First-principles data

When AgBiCr4O14 (I4) is measured, the volume is 14.67 Å³/atom (diffraction). Calculations on tetragonal AgBiCr4O14 (I4) with DFT (PBE) yield a volume of 15.4 Å³/atom.
With r2SCAN meta-GGA, we obtain for rhombohedral CuMn3O4 (R3m) a volume of 12.3 Å³/atom.
Calculations on PbNi3S2 (R-3m) with r2SCAN meta-GGA yield a volume of 18.8 Å³/atom.
Calculations on cubic Rb3ScF6 (Fm-3m) with HSE06 hybrid DFT yield a volume of 20.3 Å³/atom.